Calculated properties

## rhombohedral AuPd₂RhSc₄ [R-3m, #166]
DFT-r2SCAN results
density of states at the Fermi energy: 0.59 per eV per atom

## ZrRh4Sn6 [I-42m]
DFT-r2SCAN results
Im ε_inter at ħω = 0.5 eV: 48
Im ε_inter at ħω = 0.75 eV: 29
Im ε_inter at ħω = 1 eV: 19
Im ε_inter at ħω = 1.25 eV: 16
Im ε_inter at ħω = 1.5 eV: 15
Im ε_inter at ħω = 2 eV: 18

## rhombohedral AlZn₂RhY₄ [R-3m, #166]
DFT-r2SCAN results
unscreened free-electron (Drude) plasma energy: 3.61 eV
lowest of the three principal unscreened plasma energies: 3.15 eV
lowest plasmon excitation energy: 12.68 eV
αs (opaque sample): 45 %
light transmittance τv of a 10 nm layer: 31 %
width of the hyperbolic region: 0.00 eV

## tetragonal U₂BaRb₂O₇ [I4/mmm, #139]
r2SCAN+U results
n-type DOS effective mass: 9.9 m_e
300 K effective density of conduction-band states NC: 7.8e+20 per cm³
CB1–CB2 separation within the CBM spin channel: 0.00 eV
hole density-of-states effective mass: 38 m_e
effective density of states for holes at T = 300 K: 5.9e+21 per cm³
energy separation to the next valence band of the same spin: 0.00 eV

## cubic GaInMg [F-43m, #216]
DFT-r2SCAN results
Bader partial charge averaged over Mg sites: 1.53 e
Bader partial charge averaged over In sites: -0.23 e
Bader partial charge averaged over Ga sites: -1.31 e

## orthorhombic RhPdCuSe₄ [Imma, #74]
DFT-r2SCAN results
small-sphere absorption in water over the 400–700 nm range: 15 μm²/μm³
small-sphere absorption in water over the 700–1350 nm range: 4.1 μm²/μm³

## monoclinic C₁₁H₁₆N₂O₄S [P2₁, #4]
r2SCAN+rVV10 results
hull distance: 215 meV atom⁻¹
crystal binding energy relative to isolated atoms: 4.58 eV per atom
theoretical density: 1.43 g cm⁻³

## orthorhombic Hg₂MgSe₃ [Imm2, #44]
r2SCAN+rVV10 results
B/G ratio: 3.74
vl: 3.28 km/s
vt: 1.45 km/s
mean acoustic wave velocity: 1.64 km/s
Debye temperature θD: 161 K
κ_min: 0.37 W/mK

## rhombohedral BaVS₂O₈ [R-3, #148]
r2SCAN+U results
E_VBM − E_VBM(opposite spin): 3.18 eV
spin splitting between the conduction band edges: 0.23 eV

## tetragonal AlGa₄Zn₃Y₂ [P-4m2, #115]
DFT-r2SCAN results
Bader partial charge averaged over Y sites: 1.64 e
Bader partial charge averaged over Zn sites: -0.39 e
Bader partial charge averaged over Ga sites: -0.84 e
Bader partial charge averaged over Al sites: 1.27 e

## orthorhombic Al₃Mo₄Sc₂C₃ [Cmcm, #63]
DFT-r2SCAN results
unscreened free-electron (Drude) plasma energy: 2.15 eV
lowest of the three principal unscreened plasma energies: 1.85 eV
lowest plasmon excitation energy: 17.63 eV
αs (opaque sample): 44 %
light transmittance τv of a 10 nm layer: 27 %
width of the hyperbolic region: 0.00 eV

## orthorhombic BiCu₂O₆P [Pnma, #62]
DFT-r2SCAN results
stiffness coefficient c44: 48.6 GPa
stiffness coefficient c55: 44.4 GPa
stiffness coefficient c66: 29.6 GPa

## tetragonal VMg₁₄CaO₁₆ [P4/mmm, #123]
r2SCAN+U results
shear modulus of elasticity: 125 GPa
Young modulus: 299 GPa
negative ratio of transverse to axial strain: 0.19
theoretical density: 3.68 g cm⁻³
bulk modulus B: 162 GPa
universal elastic anisotropy (AU): 0.07

## Na2NpO4 [Pbam]
DFT-r2SCAN results
energy separation to the next valence band of the same spin: 0.00 eV

## orthorhombic Pt₃Rb₂S₄ [Fmmm, #69]
r2SCAN+rVV10 results
mean atomic volume: 24.4 A^3/atom
measured: volume 25.59 Å³/atom (diffraction)

## tetragonal TiZr₂As₂ [P4/mbm, #127]
DFT-r2SCAN results
Bader volume averaged over Zr sites: 15.7 Å^3
Bader volume averaged over Ti sites: 14.2 Å^3
Bader volume averaged over As sites: 23.1 Å^3

## MgAl2Te4 [P-42m]
r2SCAN+rVV10 results
Al NQCC (absolute value): 0.894 MHz
highest nuclear quadrupole resonance frequency of aluminum: 0.261 MHz
principal EFG component Vzz at the Te site: -28.6 ×10²¹ V/m²
EFG asymmetry parameter η at the Te site: 0.67

## Au7In3 [P-3c1]
DFT-r2SCAN results
unscreened free-electron (Drude) plasma energy: 4.72 eV
lowest of the three principal unscreened plasma energies: 4.18 eV
plasmonic quality factor −ε1/ε2 at 633 nm: 0.74
αs (opaque sample): 26 %
light transmittance τv of a 10 nm layer: 19 %
width of the hyperbolic region: 0.00 eV

## tetragonal SnPd₄Sr₂Si₃ [P-4m2, #115]
DFT-r2SCAN results
principal EFG component Vzz at the Sr site: 2.20 ×10²¹ V/m²
EFG asymmetry parameter η at the Sr site: 0.17
Sr NQCC (absolute value): 16.3 MHz
highest nuclear quadrupole resonance frequency of strontium: 2.70 MHz
principal EFG component Vzz at the Sn site: -18.4 ×10²¹ V/m²
EFG asymmetry parameter η at the Sn site: 0.00

## orthorhombic Np₃CeO₈ [Cmmm, #65]
DFT-r2SCAN results
n-type DOS effective mass: 9.9 m_e
300 K effective density of conduction-band states NC: 7.8e+20 per cm³
CB1–CB2 separation within the CBM spin channel: 0.00 eV
energy offset to the CBM of the other spin channel: 0.22 eV
hole effective mass mh*: 5.4 m_e
hole density-of-states effective mass: 4.0 m_e

## orthorhombic Ir₃Mn₂Ti [Cmmm, #65], 193Ir Mössbauer spectrum
DFT-r2SCAN results
average Mössbauer isomer shift (IS) referenced to iridium metal: 0.37 mm/s

## rhombohedral LaLi₃Te₃ [R-3, #148]
r2SCAN+rVV10 results
me* in the ab plane: 0.86 m_e
effective electron mass in the c direction: 3.2 m_e

## Ba3Pd2Sn7 [Cmmm]
DFT-r2SCAN results
Bader partial charge averaged over Ba sites: 1.21 e
Bader partial charge averaged over Pd sites: -0.87 e
Bader partial charge averaged over Sn sites: -0.27 e

## orthorhombic Pd₃HfSc₂ [Cmmm, #65]
DFT-r2SCAN results
Im ε_inter at ħω = 3 eV: 4.7
Im ε_inter at ħω = 5 eV: 14

## monoclinic Y₅LaTe₆ [C2/m, #12]
r2SCAN+rVV10 results
5d-projected local density of states at the Fermi level per eV per lanthanum atom: 0.98
4f-projected local density of states at the Fermi level per eV per lanthanum atom: 0.23
4d-projected local density of states at the Fermi level per eV per yttrium atom: 0.88
5s-projected local density of states at the Fermi level per eV per tellurium atom: 0.009
5p-projected local density of states at the Fermi level per eV per tellurium atom: 0.078

## hexagonal Ir₃Sc₂Si [P6₃/mmc, #194]
DFT-r2SCAN results
small-sphere absorption in water over the 400–700 nm range: 12 μm²/μm³
small-sphere absorption in water over the 700–1350 nm range: 4.5 μm²/μm³

## monoclinic HfMnSr₂O₆ [C2/m, #12]
r2SCAN+U results
Bader partial charge averaged over Sr sites: 1.62 e
Bader partial charge averaged over Mn sites: 2.05 e
Bader partial charge averaged over Hf sites: 2.64 e
Bader partial charge averaged over O sites: -1.32 e

## chalcophanite (ZnMn₃O₇·3H₂O)
r2SCAN+U+rVV10 shifted to the HSE06 gap results
RI at 589 nm (polarization ⊥ c): 2.31
index of refraction for c-polarized light (589 nm): 2.05

## cubic GaCoMnTi [F-43m, #216]
DFT-r2SCAN results
shear modulus of elasticity: 50.2 GPa
Young modulus: 134 GPa
negative ratio of transverse to axial strain: 0.33
theoretical density: 7.12 g cm⁻³
bulk modulus B: 131 GPa
universal elastic anisotropy (AU): 4.6

## Fr3LuF6 [I4/m]
r2SCAN shifted to the HSE06 gap results
long-wavelength limit of the optical refractive index n∞: 1.51
high-frequency dielectric constant ε∞: 2.29
n(589 nm): 1.52
zero-frequency electronic birefringence Δn(0): 0.000
birefringence at a wavelength of 589 nm: 0.001
νd: 91

## Ni5Cu2Zn2 [C2/m]
DFT-r2SCAN results
Bader partial charge averaged over Ni sites: -0.11 e
Bader partial charge averaged over Cu sites: -0.02 e
Bader partial charge averaged over Zn sites: 0.28 e

## monoclinic Pd₄Ti₂HfAs₄ [Pm, #6]
DFT-r2SCAN results
principal EFG component Vzz at the Hf site: 9.56 ×10²¹ V/m²
EFG asymmetry parameter η at the Hf site: 0.77
Hf NQCC (absolute value): 779 MHz
highest nuclear quadrupole resonance frequency of hafnium: 156 MHz